Calculated properties

Calculations on cubic diamond (carbon) ([110] axis strained uniaxially by -0.5%) with GW (G0W0@PBE) yield a calculated smallest direct gap of 7.261 eV. When unstrained C (Fd-3m) is measured, the smallest direct gap is 7.3 eV (ultraviolet reflectance with Kramers-Kronig analysis).

With EAM (force field), we obtain for the Mo-Co compound Mo2Co [Fm-3m] (pressurized to 3 GPa) a volume of 17 Å³ per atom.

With r²SCAN, we obtain for HfSn2GeO8 [Cmm2] a hole mass (harmonic mean over directions) of 1.578 m_e.

Calculations on NbMoN2 [P-3m1] (-4.5% uniaxial strain along [0001]) with r²SCAN yield a density of states within about 0.2 eV of the Fermi level of 0.387 states/eV per atom, a mean Fermi velocity of 6.007 10⁵ m/s, an energy relative to the unstrained cell of 48.42 meV/atom and a uniaxial stress, positive in tension of -32.79 GPa.